DFT results

When a neutral H interstitial (H_i) in AgGeAsO5 [C2/c] (32-atom simulation cell) is calculated with TASK, the computed largest gap near E_F is 1.461 eV and the computed energy of the lowest unoccupied state relative to the highest occupied state is 0.000 eV.
We ran LDA on the (110) surface of PdCu2Al [F-43m] (8.3 Å film) and found that its computed band gap is 0.00 eV.
We ran HSE06 on SrCaScAg4Ge3 [I2_12_12_1] (remark: doubtful: it includes the strain energy of another functional's geometry) and found that its ΔH_mix relative to Ca2ScAg4Ge3 (P-4m2) and Sr2ScAg4Ge3 (P-4m2) is 2.710 meV/atom.
We ran r²SCAN+rVV10 on a neutral F monovacancy (V_F) (site 5 of 6) in NaCuZr2F11 [P-1] (pure-element reservoirs, 30-atom supercell) (remark: doubtful: it includes the strain energy of another functional's geometry) and found that its formation energy is 4.92 eV.
When CrZn7Ir [Imm2] is calculated with SevenNet-0 (machine-learned potential), the isotropic shear modulus μ (Hill approximation) is 6.94 GPa, the Hill-averaged Young's modulus is 20.31 GPa, the highest Γ-point phonon frequency of the simulation cell is 176.8 1/cm, the ΔH_mix relative to CrIr8 (I4/mmm) and CrZn8 (I4/mmm) is -87.17 meV/atom, the Poisson's ratio from the Hill-averaged bulk and shear moduli is 0.463 and the polycrystalline P-wave velocity is 3.332 km/s.
When SnAs (10-10) [P6_3/mmc] (13.7 Å thick) is calculated with HISS, the work function φ is 5.05 eV.
We ran HSE06 on tetragonal InTe and found that its lattice parameter a is 8.575 Å, its lattice parameter c is 7.190 Å, its D_calc is 6.091 g/cc, its mean nearest-neighbour (NN) spacing is 3.015 Å and its mean interatomic distance between tellurium and its 2 nearest neighbouring atoms is 2.822 Å. Measurements on InTe (I4/mcm) find a = 8.444, c = 7.136 Å and a density of 6.29 g/cm³ (tetragonal).
We ran r²SCAN on Ga at the Ni position (Ga_Ni) in Cu3Au-type PtNi3 (substitution level 1/24) and found that its electronic density of states near the Fermi level (within about 0.4 eV) is 1.094 states/eV per atom, its spin polarization around the Fermi energy is -70.68 % and its largest local spin magnetic moment μ_spin is 0.919 Bohr magnetons.
When Al5As3Sb2 (100) [Imm2] (8.3 Å thick) is calculated with r²SCAN, the E_vac − E_VBM is 5.42 eV.
When V3C2 (010) [Cmcm] (9.3 Å thick) is calculated with r²SCAN+rVV10, the electronic density of states near the Fermi level (within about 0.2 eV) is 0.652 states/eV per atom.
When YSc8 (110) [I4/mmm] (20.7 Å thick) is calculated with HSE06, the electronic density of states near the Fermi level (within about 0.2 eV) is 1.556 states/eV per atom.
We ran GGA-PBEsol on N at the O position (N_O) in Ca3ZnO [R-3m] (substitution level 1/7) and found that its ΔE_sub is 3.37 eV.
When UCo [I2_13] is calculated with MACE-MPA-0 (machine-learned potential), the formation enthalpy is -0.25 eV atom⁻¹.
When the (100) surface of Pt5In [C2/m] (9.2 Å film) is calculated with HSEsol, the work function φ is 5.47 eV.
When La3GdCd12 [P-6m2] is calculated with GGA-PBEsol, the formation enthalpy is -0.30 eV atom⁻¹.
When BaSrH2Br4 [Pm] is calculated with GGA-PBEsol, the polycrystalline P-wave velocity is 2.841 km/s, the transverse acoustic velocity v_T in polycrystalline form is 1.497 km/s and the Debye temperature Θ_D from the average sound velocity is 165.8 K.